Compound	Symmetry	System	Method	Remark	Result	measured
cubic Au3In	Pm-3m, cubic	-	r²SCAN	-	average volume per atom 18.4 Å³/atom	Au3In (Pmmn): volume 17.98 Å³/atom (diffraction)
hexagonal NaSnP	P63mc, hexagonal	(10-10) in-plane biaxial strain of +3%	RPBE	-	harmonic mean of the directional hole effective masses 0.488 m_e; total energy per atom referenced to zero strain 8.680 meV per atom; mean biaxial stress (tension positive) 1.544 GPa	-
tetragonal Hf2PtZn	P4mm, tetragonal	-	GGA-PBE	-	average volume per atom 18.3 Å³/atom	-
cubic HfO2	Fm-3m	-	GGA-PBEsol	-	Voigt–Reuss–Hill shear modulus 116.2 GPa; Young's modulus E in the Hill approximation 304.0 GPa; c11 576.2 GPa; c12 108.7 GPa; c44 69.76 GPa	HfO2 (P21/c): shear modulus 109.2 GPa (powder, sonic resonance at room temperature); HfO2 (monoclinic, P21/c): Young's modulus 240 GPa (298 K)
Sn2HfTiO6	I4mm	-	RPBE	doubtful	me* 1.04 m_e	-
cubic CaMgGe	F-43m, cubic	-	SevenNet-0 (machine-learned potential)	-	polycrystalline P-wave velocity 4.915 km/s; polycrystalline shear wave velocity 2.744 km/s; elastic Debye temperature θD 306.4 K	-
iron(II) selenide	-	atomically thin sheet	r²SCAN	doubtful; without LO-TO splitting	maximum zone-center phonon frequency (no LO-TO splitting) 339 1/cm	-
hexagonal palladium monogermanide	P63/mmc, hexagonal	starting from the wurtzite structure	GGA-PBE	-	average volume per atom 20.7 Å³/atom	PdGe (Pnma): volume 15.75 Å³/atom (diffraction)
tetragonal ordered Hf0.75Ti0.25O2	P4/mmm, tetragonal	P = 20 GPa	GGA-PBE	doubtful	me* 1.44 m_e	-
tetragonal ordered Ba0.5Sr0.5HfO3	P4/mmm, tetragonal	uniaxial strain ∥ [001]: +2.4%	GGA-PBEsol	-	average volume per atom 14.3 Å³/atom	-
trigonal ordered CuAl0.5Ga0.5O2	P-3m1, trigonal	-	LDA	-	calculated minimum direct energy gap 2.217 eV	-
trigonal CrSeTe	P3m1, trigonal	[0001]–[11-20] shear strain: +2.25%	optB88-vdW	-	net magnetic moment μ 0.80 Bohr magnetons per atom	-